{"compound": "YRbS2", "space_group": "#194", "system": "under biaxial strain of +1.5% in the (10-10) plane", "observed": "unstrained YRbS2 (R-3m): volume = 26.95 Å³/atom (302 K, diffraction)", "method": "r2SCAN", "atomic volume [Å^3/atom]": 28.0}
{"compound": "GaCuHf4", "space_group": "#97", "method": "r2SCAN-L", "formation energy per atom [eV/atom]": -0.24}
{"compound": "PbHg2Sn3S6", "space_group": "#162", "method": "PBEsol", "remark": "doubtful: the cell and its end members may not have kept one structure", "alloy formation enthalpy from the P-3m1 parent compounds SnHgS2 and SnPbS2 [meV atom⁻¹]": 27.96}
{"compound": "Al6ZrSn", "space_group": "Amm2", "method": "PET-OMat-S (machine-learned potential)", "formation energy per atom [eV/atom]": -0.10}
{"compound": "AuS2I", "space_group": "#20", "method": "DSH", "calculated band gap [eV]": 1.44}
{"compound": "NiSi", "space_group": "#59", "system": "+2.25% shear, axes [001] and [010]", "method": "PBEsol", "density of states N(E) averaged over approximately E_F ± 0.2 eV [states/eV per atom]": 0.278, "mean Fermi speed [10⁵ m/s]": 5.771, "energy difference ΔE with respect to the unstrained lattice [meV atom⁻¹]": 2.356, "tangential stress [GPa]": 2.966}
{"compound": "ordered Mo0.5W0.5Al2", "space_group": "#65", "method": "optB86b-vdW", "atomic volume [Å^3/atom]": 15.3}
{"compound": "HP-Bi2O3", "observed": "Bi2O3 (P-421c): volume = 16.91 Å³/atom (diffraction)", "method": "PET-OMat-S (machine-learned potential)", "atomic volume [Å^3/atom]": 16.8}
{"compound": "BaAl5", "space_group": "P6/mmm", "method": "r2SCAN", "room-temperature resistivity [μΩ·cm]": 22.5}
{"compound": "VZrI6", "space_group": "#162", "method": "LDA", "remark": "not the ground state", "bulk modulus B [GPa]": 15}
{"compound": "LaAcK2Te4", "space_group": "#10", "method": "PBEsol", "formation energy per atom [eV/atom]": -1.45}
{"compound": "Ge2As2O", "space_group": "#36", "method": "PBEsol", "polycrystalline transverse sound velocity [km/s]": 2.038, "Debye temperature from elastic constants [K]": 243.2}